First-principles data

PET-OMat-S (machine-learned potential) gives InFe2Mn (Fm-3m) (remark: not the ground state) an atomic volume of 12.7 Å^3/atom.
LDA gives Ti5Mg (P-6m2) (10 GPa) a density of states within about 0.2 eV of the Fermi energy of 0.959 states/eV per atom.
r²SCAN gives NbMg4S5 (I4/m) a heat of formation of -1.37 eV/atom.
TM gives PtGe (platinum monogermanide) (R-3m) (remark: doubtful: it includes the strain energy of another functional's geometry) a heat of formation of -0.34 eV/atom. In the lab, PtGe (Pnma) shows a formation enthalpy of -90.79 kJ/mol (direct synthesis calorimetry).